- HfTaGa [Ima2]: HISS average DOS within approximately ±0.4 eV of the Fermi level 0.295 states/eV per atom
- YAu2Al4Si [P4/nmm], In substituting for Au (5-fold site), 1 in 8: r²SCAN+D3(BJ)-ATM+SOC substitution energy E_sub 2.6 eV
- molybdenum diarsenide [C2/m], Se_Mo, on 1 of 12 sublattice sites: DFT-r2SCAN substitution energy E_sub 3.4 eV
- Re2SSeTe2, Po_S in a sheet, on 1 of 6 sublattice sites: PET-MAD-S 1.6 (machine-learned potential) substitution energy E_sub 1.5 eV
- Mg2VI6 [P-1], Br_I (next to 3 Mg), on 1 of 24 sublattice sites: r²SCAN+D3(BJ)-ATM net magnetic moment of the simulation cell (spin only) 12 μ_B, maximum site-projected spin moment 2.794 μ_B
- SrYPt2P2 [P-3m1], neutral B_i, periodic cell with 24 atoms: MGGAC average DOS within approximately ±0.4 eV of the Fermi level 0.306 states/eV per atom
- HfZrTi2S8, Sc substituting for Ti in a sheet, 1 in 6: DFT-r2SCAN a-axis lattice constant 3.568 Å, b 12.33 Å, thickness d from the bottommost to the topmost atom 2.970 Å, average bond length at the dopant site (6 nearest neighbors) 2.569 Å, per-atom area change ΔA/A0 0.403 %
- Cs2CuAuCl6 [I4/mmm], Se_Cl (next to 1 Au), on 1 of 18 sublattice sites: SevenNet-l3i5 (machine-learned potential) substitution energy E_sub 1.6 eV
- MgPd4Sn2 [R-3m], Ni_Pd (5-fold site), on 1 of 16 sublattice sites: DFT-HSE06 (remark: doubtful: it includes the strain energy of another functional's geometry) substitution energy E_sub 1.1 eV
- YRuSi [P4/nmm], (100) surface, 14.6 Å film: DFT-PBEsol surface formation energy 1.9 J m-2
- MgZn3O4(100) surface [I4/mmm], slab thickness = 4.3 Å: DFT-HSE06 mean nearest-neighbour distance 2.106 Å, film thickness measured between the outermost atomic centers 2.209 Å, separation of the closest pair of atoms 2.077 Å
- indium antimonide [Cmcm], Co_In (site 1 of 2), with 8.33% cobalt: DFT (LDA) average DOS within approximately ±0.4 eV of the Fermi level 0.491 states/eV per atom
- La2MoO6 [P21/c]: WC calculated largest eigenvalue gap in the neighborhood of the Fermi level 2.285 eV, calculated HOMO-LUMO energy gap ΔEHL 2.285 eV; vs observed: La2MoO6 (I-42m): band gap 3.65 eV (powder, absorption edge from reflection spectrum)
- SrPtZn [P4/nmm], neutral V_Sr, pure-element reservoirs, 24-atom supercell: DFT-PBEsol energy of formation 2.9 eV
- Sn5Ge7Si4 [P3m1], Al_Sn (next to 3 Si and 1 Sn), on 1 of 15 sublattice sites: r²SCAN+rVV10 (remark: doubtful) substitution energy E_sub -0.2 eV
- CaPd2Sb [Pnma], La_Ca, on 1 of 8 sublattice sites: MACE-MPA-0 (machine-learned potential) substitution energy E_sub -0.5 eV
- TaW3S7Se [Pm], Cl substituting for S (site 5 of 7), 1 in 28: rVV10 substitution energy E_sub -0.2 eV
- indium monotelluride [R-3m]: rVV10 calculated band gap 0.0 eV; vs observed: InTe (I4/mcm): band gap 0.22 eV (polycrystal, optical absorption)
- cesium tin(IV) chloride [P-3m1], neutral Cs_i, pure-element reservoirs, 27-atom supercell: DFT-PBEsol energy of formation -0.8 eV
- SbP [R3m]: HSE06+D3(BJ) calculated HOMO-LUMO energy gap ΔEHL 0.000 eV
- CuGaOS(001) surface [P21/c], slab thickness = 8.8 Å: DFT-HSE06 surface formation energy 0.6 J m-2
- ScInCrO6 [Fmm2]: evGW0@PBEsol median optical transition energy 8.411 eV
- HgZn4SeTe4(010) surface [Cm], slab thickness = 6.4 Å: DFT-HSE06 calculated direct band gap 2.376 eV
- Pt2Co3Rh5Ni6 [Fmm2]: DFT-PBEsol net spin moment 0.7 μ_B/atom
- Ta4VN5 [P-6m2], neutral V vacancy, 40-atom cell: HISS net magnetic moment of the simulation cell (spin only) 1.889 μ_B, maximum site-projected spin moment 0.806 μ_B
- Y4InSe3 [I4/mmm], neutral H interstitial, 32-atom cell: DFT-HSE06 average DOS within approximately ±0.4 eV of the Fermi level 0.248 states/eV per atom
- cubic calcium metasilicate perovskite [Pm-3m], H_O, on 1 of 24 sublattice sites: DFT-r2SCAN net magnetic moment of the simulation cell (spin only) 1 μ_B, maximum site-projected spin moment 0.121 μ_B
- Hf2PtS4Se2 [P3m1], As_Se (next to 3 Hf), with 7.14% arsenic: r²SCAN+D3(BJ) a-axis lattice constant 3.641 Å, lattice parameter c 17.22 Å, change in average atomic volume -0.777 %
- FeNi5W2 [I4/mmm]: DFT-PBEsol average DOS within approximately ±0.4 eV of the Fermi level 1.147 states/eV per atom, Voigt–Reuss–Hill shear modulus 94.24 GPa, VRH-averaged elastic modulus E 254.0 GPa, ν (Hill average) 0.347, longitudinal wave velocity of the polycrystalline aggregate 5.587 km/s, transverse sound velocity vt of the polycrystalline aggregate 2.701 km/s
- Ca2SnGeTe4 [P2/m], neutral Ca vacancy (site 2 of 2), 32-atom cell, from the pure elements: DFT-r2SCAN energy of formation 4.3 eV
- TiP2O6F2 [P-3m1], sheet, 1-layer-thick film: DFT-r2SCAN CBM depth below vacuum 5.3 eV
- ZrTa2Ir9 [P4/mmm], neutral V_Ta, periodic cell with 24 atoms: r²SCAN+SOC average DOS within approximately ±0.4 eV of the Fermi level 0.708 states/eV per atom